Calculated properties

Q: What does r2SCAN give for beta-brass (CuZn) (Pm-3m) (at 12 GPa) (remark: doubtful)?
A: The mean density of states in a window of roughly ±0.2 eV centred on EF is 0.226 states/eV per atom.

Task: estimate the PBEsol result for cubic AgNi2Sn (Fm-3m, cubic).
Answer: mean density of states in a window of roughly ±0.2 eV centred on EF 0.549 states/eV per atom, avg. Fermi velocity vF 6.315 10⁵ m/s, Voigt–Reuss–Hill shear modulus 35.22 GPa, Young's modulus (Voigt–Reuss–Hill average) 98.37 GPa, elastic constant C11 168.9 GPa and elastic constant C12 153.2 GPa

Task: estimate the PBE result for rhombohedral magnesium germanium nitride (R-3m, rhombohedral) (+0.8% uniaxial strain along [0001]).
Answer: strain energy Es 0.748 meV atom⁻¹ and tension-positive uniaxial stress 3.217 GPa

Q: What does PET-OMAD-S (machine-learned potential) give for tetragonal ordered Ge0.5Si0.5C (P-4m2, tetragonal)?
A: The Voigt–Reuss–Hill shear modulus is 157.2 GPa, the Young's modulus (Voigt–Reuss–Hill average) is 371.9 GPa, the elastic constant C11 is 432.1 GPa, the elastic constant C12 is 32.08 GPa, the elastic constant C13 is 123.1 GPa and the elastic constant C33 is 337.0 GPa.

Q: What does MEAM (force field) give for α-Ti (P63/mmc) (+0.8% biaxial strain in the (0001) plane)?
A: The strain energy Es is 1.301 meV atom⁻¹ and the average in-plane stress (tensile positive) is 1.457 GPa.

Q: What does LDA give for antifluorite potassium telluride (+2% biaxial strain in the (001) plane, other dimensions held) (remark: doubtful)?
A: The hole conductivity effective mass (directional harmonic mean) is 2.285 mₑ.

Task: estimate the PBE result for rhombohedral AgGaSn (R3m, rhombohedral).
Answer: theoretical E_gap 0.00 eV

Task: estimate the r2SCAN result for tetragonal IrRhAl2 (P4/mmm, tetragonal) (remark: doubtful).
Answer: mean density of states in a window of roughly ±0.4 eV centred on EF 0.252 states/eV per atom

Task: estimate the PBE result for cubic vanadium dihydride (Fm-3m, cubic) (on the lattice of NbH2).
Answer: mean density of states in a window of roughly ±0.2 eV centred on EF 0.650 states/eV per atom, avg. Fermi velocity vF 2.575 10⁵ m/s, spin polarization near the Fermi level 27.72 % and largest atomic spin magnetic moment 1.614 μ_B

Q: What does PET-OMAD-S (machine-learned potential) give for rhombohedral YHf2B6 (R-3m, rhombohedral)?
A: The bulk modulus is 208 GPa.

Q: What does PBEsol give for rock-salt indium nitride (Fm-3m, cubic)?
A: The mean atomic volume is 12.6 Å³ per atom.
Experiment gives InN (P63mc) a volume of 15.39 Å³/atom (diffraction).

Task: estimate the PBE+D3 result for gallium arsenide.
Answer: mean atomic volume 23.8 Å³ per atom
When GaAs (F-43m) is measured, the volume is 22.59 Å³/atom (diffraction).